{"compound": "Ga3PBi2", "space_group": "P3m1", "method": "DFT (r2SCAN)", "energy of formation [eV/atom]": -0.07}
{"compound": "MgCdZn3O5", "space_group": "R3m", "method": "hybrid DFT (HSE06)", "energy of formation [eV/atom]": -1.63}
{"compound": "IrCu₂Al₃", "space_group": "P3̄m1", "method": "BLYP", "energy of formation [eV/atom]": -0.53}
{"compound": "Sr2YScPt4Zn2", "space_group": "C222", "method": "DFT (PBEsol)", "energy of formation [eV/atom]": -0.82}
{"compound": "K₂Na₂ZrS₃Se", "space_group": "Cm", "method": "SCAN", "remark": "doubtful: it includes the strain energy of another functional's geometry", "energy of formation [eV/atom]": -1.51}
{"compound": "KGeO6I", "space_group": "P312", "method": "LAK", "energy of formation [eV/atom]": -1.28}
{"compound": "rutile-type IrO₂", "method": "SevenNet-l3i5 (machine-learned potential)", "energy of formation [eV/atom]": -0.78, "measured": "formation enthalpy -242 kJ/mol (tetragonal)"}
{"compound": "ZrIrP", "space_group": "F4̄3m", "method": "DFT (r2SCAN)", "energy of formation [eV/atom]": -1.09}
{"compound": "In₃Al₂As₂Sb₃", "space_group": "Imm2", "method": "DFT (r2SCAN)", "energy of formation [eV/atom]": -0.30}
{"compound": "La₆Cu₂SiGeSe₁₄", "space_group": "P3", "method": "hybrid DFT (HSE06)", "energy of formation [eV/atom]": -1.65}
{"compound": "Zn₂Zr₃O₈", "space_group": "C2/m", "method": "r²SCAN+D3(BJ)-ATM", "remark": "doubtful: it includes the strain energy of another functional's geometry", "energy of formation [eV/atom]": -2.91}
{"compound": "MgVN₂", "space_group": "R3̄m", "method": "WC", "remark": "doubtful: it includes the strain energy of another functional's geometry", "energy of formation [eV/atom]": -1.06}
{"compound": "Mg₂Ga", "space_group": "P6̄2m", "method": "TM", "energy of formation [eV/atom]": -0.14, "measured": "Mg2Ga (P-62c): formation enthalpy -35.1 kJ/mol, or -0.12126 eV/atom (referred to solid Mg and solid Ga)"}
{"compound": "TiPtIn", "space_group": "P63/mmc", "method": "DFT (r2SCAN)", "energy of formation [eV/atom]": -0.66}
{"compound": "LaIr₃Pt₂", "space_group": "P6/mmm", "method": "DFT (r2SCAN)", "energy of formation [eV/atom]": -0.58}
{"compound": "TiCu₃", "space_group": "P4/mmm", "method": "PET-OMAD-S (machine-learned potential)", "energy of formation [eV/atom]": -0.03}
{"compound": "Sc₆TeSe₁₂", "space_group": "R3̄", "method": "SOGGA", "energy of formation [eV/atom]": -1.20}
{"compound": "TaZnGaMg", "space_group": "I4̄m2", "method": "SCAN", "remark": "doubtful: it includes the strain energy of another functional's geometry", "energy of formation [eV/atom]": 0.10}
{"compound": "D019 MoCo3", "space_group": "P63/mmc", "method": "DFT (r2SCAN)", "energy of formation [eV/atom]": 0.11, "measured": "formation enthalpy -21.2 kJ/mol, or -0.05493 eV/atom (298 K, solid-electrolyte emf data)"}
{"compound": "MgZrPd2", "space_group": "Fm-3m", "method": "rVV10", "energy of formation [eV/atom]": -0.69}
{"compound": "CsLaTl2I6", "space_group": "R3", "method": "WC", "energy of formation [eV/atom]": -1.44}
{"compound": "Cs₂Ag₂ThS₄", "space_group": "C2/m", "method": "PET-OMat-S (machine-learned potential)", "energy of formation [eV/atom]": -1.20}
{"compound": "KRhTe2", "space_group": "R-3m", "method": "hybrid DFT (HSE06)", "energy of formation [eV/atom]": -0.82}
{"compound": "W₂Ti₂Te₅Se₃", "space_group": "Pm", "method": "optB88-vdW", "energy of formation [eV/atom]": -0.52}